Computed values

formula; symmetry; system; experiment; functional; remark; result
Bi2Si3O9; P6_3/m, #176; -0.75% (10-10) biaxial strain; -; HSE; -; computed direct band gap 5.017 eV
monoclinic Nb12O29; -; +0.8% (100) biaxial strain; -; r²SCAN; -; "longest O–neighbour distance in the first coordination sphere 2.397 angstrom; ε_⊥ (normal to the (100) plane) -0.764 %"
K6ZnCdH10; I-42m; +2% biaxial strain in the (001) plane, other dimensions held; -; r²SCAN; -; "harmonic mean of the directional hole effective masses 2.289 m₀; energy difference ΔE with respect to the unstrained lattice 1.215 meV per atom; mean in-plane normal stress in the tension-positive convention 0.687 GPa"
Co2Cu4Al9; P-3m1, #164; -; -; r²SCAN; -; mean density of states in a window of roughly ±0.4 eV centred on E_F 0.223 states/eV per atom
Ni6CoSi7; P4/mmm; -1.5% biaxial strain in the (100) plane, other dimensions held; -; HSE; -; computed bandgap energy 0.00 eV
C34H20F4O2; P-1, #2; -; -; rVV10; doubtful; harmonic mean of the directional hole effective masses 1.912 m₀
TaP; I4_1md, #109; +2% [001] uniaxial strain, lateral dimensions fixed; -; r2SCAN+rVV10; -; "energy difference ΔE with respect to the unstrained lattice 5.723 meV per atom; σ (uniaxial, tension positive) 5.978 GPa"
Ga2STe2; C2/m, #12; -; -; rev-vdW-DF2; -; volume per atom 30.4 Å³ per atom
Co4Ag3; I4/mmm; -; -; r²SCAN; doubtful: it relaxed to a cell whose proportions differ from the given one's by over 8%; formation enthalpy 0.24 eV per atom
PF3; Ama2, #40; pressurized to 4 GPa; -; rev-vdW-DF2; -; volume per atom 13.4 Å³ per atom
Ni2AlB2; Cmmm, #65; -; -; GGA-PBEsol; -; "mean density of states in a window of roughly ±0.2 eV centred on E_F 0.242 states/eV per atom; VRH shear modulus G 91.46 GPa; Hill-averaged Young's modulus 239.6 GPa; VRH Poisson's ratio 0.309; longitudinal sound velocity v_l (polycrystalline) 7.394 km/s; polycrystalline transverse sound velocity 3.883 km/s"
UPt; Cmcm; +1.2% biaxial strain in the (001) plane; -; TM; -; "mean density of states in a window of roughly ±0.2 eV centred on E_F 1.983 states/eV per atom; average Fermi velocity 1.549 10⁵ m/s; spin polarization near the Fermi level 47.04 %"
chalcopyrite AgInS2; I-42d; -1.5% uniaxial strain along [110]; unstrained AgInS2 (I-42d): volume 24.16 Å³/atom (diffraction); GGA-PBEsol; -; volume per atom 23.7 Å³ per atom
AgFeP; P4/nmm, #129; pressurized to 1.5 GPa; -; BLYP; -; mean density of states in a window of roughly ±0.2 eV centred on E_F 0.278 states/eV per atom
Fe2Al3Ga; C2; -; -; PET-OMat-S (machine-learned potential); -; volume per atom 13.0 Å³ per atom
Sn4Si7C; P3m1; -; -; PET-MAD-S 1.6 (machine-learned potential); -; formation enthalpy 0.45 eV per atom
C3H9ClSi; P21/m; +3% biaxial strain in the (100) plane; -; rVV10; -; electron band mass 0.54 m₀
GaAlNBi; Pmn21; +3.6% biaxial strain in the (010) plane; -; r2SCAN+D3(BJ); -; "mean density of states in a window of roughly ±0.2 eV centred on E_F 0.299 states/eV per atom; mean in-plane normal stress in the tension-positive convention 5.220 GPa"
LuLi4; I4/m, #87; -; -; PET-OMAD-S (machine-learned potential); -; volume per atom 21.3 Å³ per atom
Cu2CdHfSe4; Fmm2, #42; -; -; revM06; -; computed bandgap energy 3.75 eV
K2TaAlO6; P4/mmm; P4/mmm order with 33% unlike pairs; -; r²SCAN; -; volume per atom 12.0 Å³ per atom
Ba2AgSbO6; I4/m; -; -; HSE; -; computed bandgap energy 2.07 eV
Mg3La2LuN3O3; C2/m, #12; -; -; HSE; -; electron band mass 0.33 m₀
TiGa2F8; C2/m, #12; -; -; HSE12s; -; computed bandgap energy 3.50 eV
Tm2O2Se; P-3m1, #164; -; -; GGA-PBEsol; -; "mean density of states in a window of roughly ±0.2 eV centred on E_F 3.023 states/eV per atom; spin polarization near the Fermi level -94.71 %; maximum site-projected spin moment 1.723 μ_B"
CaSc2In4; I4/mmm, #139; -; -; GGA-PBEsol; -; min. optical phonon freq. at Γ (imag. as negative) 67.61 cm^-1
PdO2F; C222_1, #20; -1.5% (010) biaxial strain; -; r²SCAN; -; "unit-cell parameter a 5.553 angstrom; cell length b 6.491 angstrom; length of lattice vector c 4.989 angstrom; mass density 5.814 g/cm3; average nearest-neighbor distance ⟨d_NN⟩ 1.670 angstrom; minimum first-shell coordination distance d_min of O 1.319 angstrom"
Y3PSb2; P-3m1, #164; +1.5% (0001) biaxial strain; -; rev-vdW-DF2; -; mean density of states in a window of roughly ±0.2 eV centred on E_F 0.159 states/eV per atom
Hf2TlC MAX phase; -; -; -; AM05; -; mean density of states in a window of roughly ±0.2 eV centred on E_F 0.248 states/eV per atom
ZnIn4P4Se; R3m, #160; +2.4% (0001) biaxial strain; -; GGA-PBEsol; -; volume per atom 25.7 Å³ per atom
SbGa3Se4Te2; Cm, #8; under uniaxial strain of +0.8% in the [100] direction; -; GGA-PBEsol; -; "energy difference ΔE with respect to the unstrained lattice 0.226 meV per atom; σ (uniaxial, tension positive) 0.365 GPa"
C2H6Mg; P2_1/c, #14; -; -; rVV10; -; formation enthalpy -0.12 eV per atom